Formula, Symmetry, System, Theory, Cell volume per atom [A^3/atom], experiment
K2S2O4ClF, Pm, -3% uniaxial strain along [100], GGA-PBEsol, 19.9, -
rock-salt lead selenide, Fm-3m, -1% biaxial strain in the (111) plane, DFT-LDA, 27.2, "unstrained PbSe (Fm-3m): volume = 28.45 Å³/atom (120 K, diffraction)"